DFT results

HSE06 hybrid DFT run on BaSi4O9 [P-6c2, #188] finished: calculated band gap = 6.19 eV
G0W0 with spin-orbit coupling run on Rb4In2S5 [P-1] finished: calculated band gap = 3.99 eV
r2SCAN meta-GGA run on spiroffite-type Co2Te3O8 finished: magnetic moment = 0.00 μB per atom
r2SCAN meta-GGA run on Zr4Al3Ge [Pmm2] finished: shear modulus = 61 GPa, Young's modulus = 156 GPa
HSE06 hybrid DFT run on ordered AlAs0.875P0.125 [F-43m, #216] finished: volume = 22.6 Å³ per atom
HSE06 hybrid DFT run on Al4As3N [P-43m] finished: calculated band gap = 0.66 eV
r2SCAN meta-GGA run on Ce2Zn17 [R-3m, #166] finished: magnetic moment = 0.00 μB per atom
DD-r2SCANH with spin-orbit coupling run on ordered AgIn0.5Ga0.5Se2 [I-4, #82] finished: excess of the least direct gap over the band gap by DD-r2SCANH = 0.00 eV
r2SCAN meta-GGA run on Al16Ge6O32(BO4)(AsO4) [Pm, #6], nonmagnetic calculation finished: density = 3.72 g/cm³, cohesive energy = 5.91 eV/atom
r2SCAN meta-GGA run on ZnInGeAs3 (110) surface [I-42d, #122] finished: ionization energy = 5.08 eV
r2SCAN+rVV10 run on InSiTe3 [R-3], (10-17) surface finished: surface energy = 0.26 J/m²
r2SCAN meta-GGA run on NaAlO2 [Pna21, #33] finished: formation energy = -2.81 eV per atom; vs observed: formation enthalpy -1130 kJ/mol (298 K, thermochemical tables)